Calculated properties

[r2SCAN] tetragonal Sr2InSn intermetallic in #123: computed band gap with SOC = 0.00 eV
[r2SCAN] triclinic Ta2Ni9Ir intermetallic in #2: Ta–Ni nearest-neighbor distance = 2.46 angstrom, Ni–Ni nearest-neighbor distance = 2.49 angstrom, Ni–Ir nearest-neighbor distance = 2.53 angstrom
[r2SCAN] tetragonal lanthanum nickel boride LaNi4B4 in #86 (remark: metallic, and in good metals electrons carry most of the heat): Pugh's ductility index (B/G) = 2.43, vl = 6.50 km/s, transverse sound velocity = 3.35 km/s, average sound velocity = 3.75 km/s, Debye temperature TD = 503 K, κ_min = 1.5 W/m·K
[r²SCAN+rVV10 shifted to the HSE06 gap] monoclinic thallium tin sulfide Tl2SnS3 in #12: principal index of refraction at λ = 589 nm with vibration direction 32° from c = 3.06, refractive index for 589 nm light polarised parallel to the b-axis = 3.21, 589 nm refractive index along an indicatrix axis inclined at 28° to a = 3.26
[r2SCAN] monoclinic TaO5P in #9: G = 55.7 GPa, Young's modulus (Y) = 136 GPa, Poisson's ratio ν = 0.22, ρ = 5.45 g/cm3, bulk modulus −V(∂P/∂V) = 49.1 GPa, universal anisotropy index (5G_V/GR + KV/KR − 6) = 4.6
[r2SCAN] tetragonal SrZn4Ga3 intermetallic in #123: G = 29.1 GPa, Young's modulus (Y) = 75.7 GPa, Poisson's ratio ν = 0.30, ρ = 6.11 g/cm3, bulk modulus −V(∂P/∂V) = 63.7 GPa, universal anisotropy index (5G_V/GR + KV/KR − 6) = 0.33
[r2SCAN] monoclinic P2Te3O11 in #14: C11 = 84.6 GPa, C12 = 11.9 GPa, C13 = 25.3 GPa, C22 = 93.5 GPa, C23 = 2.5 GPa, C33 = 81.1 GPa
[r2SCAN] Sr3Cu2O4F2 in I4/mmm: G = 47.6 GPa, Young's modulus (Y) = 124 GPa, Poisson's ratio ν = 0.31, ρ = 5.40 g/cm3, bulk modulus −V(∂P/∂V) = 105 GPa, universal anisotropy index (5G_V/GR + KV/KR − 6) = 1.6
[r2SCAN] orthorhombic hafnium phosphide Hf3P2 in #62: ε″ (interband, 0.5 eV) = 54, ε″ (interband, 0.75 eV) = 35, ε″ (interband, 1 eV) = 33, ε″ (interband, 1.25 eV) = 26, ε″ (interband, 1.5 eV) = 25, ε″ (interband, 2 eV) = 19
[r²SCAN+SOC] monoclinic ZrO5Se in #15: spin-orbit-induced spin splitting in the valence band = 0.00 meV, coefficient α of the SOC-induced valence-band spin splitting = 0.00 eV Å, conduction-band spin splitting Δc = 0.00 meV, coefficient α of the linear-in-k spin splitting in the conduction band = 0.00 eV Å
[r²SCAN+rVV10] Pa2SI8 in C2/m: iodine 5p band centre (filled states only, valence band top at zero) = -1.53 eV
[r2SCAN] monoclinic CaO2H2 in #15: Pugh's ductility index (B/G) = 1.84, vl = 6.15 km/s, transverse sound velocity = 3.45 km/s, average sound velocity = 3.84 km/s, Debye temperature TD = 537 K, κ_min = 1.6 W/m·K [measured: CaO2H2 (P-3m1): longitudinal speed of sound = 5.2 km/s (single crystal, Brillouin scattering), transverse speed of sound = 3.05 km/s (single crystal, Brillouin scattering)]